ordered GaSe<sub>0.25</sub>S<sub>0.75</sub> (space group P3m1), -1.6% biaxial strain in the (0001) plane; RPBE+D3(BJ); theoretical band gap E<sub>g</sub>: 1.64 eV
KBiO<sub>2</sub> (space group P4mm); DFT (LDA); V/N: 16.4 Å^3/atom [experiment: KBiO2 (C2/c): volume 18.92 Å³/atom (diffraction)]